DFT results

compound & symmetry & system & theory & calculated smallest direct gap [eV] & measured \\
\hline
HfSn3S8 & - & freestanding sheet & r2SCAN & 1.634 & - \\
In6PAs4Sb & R3, #146 & - & HSE06 & 0.295 & - \\
SrTiO3 & Amm2 & - & LDA (VWN) & 2.204 & SrTiO3 (cubic perovskite, Pm-3m): smallest direct gap = 3.77 eV (single crystal, 300 K, spectroscopic ellipsometry) \\
Sn2GeMgO4 & - & freestanding sheet, uniaxial strain ε_xx = +1.6%, x ∥ shortest lattice vector & HSE06@PBE & 3.288 & - \\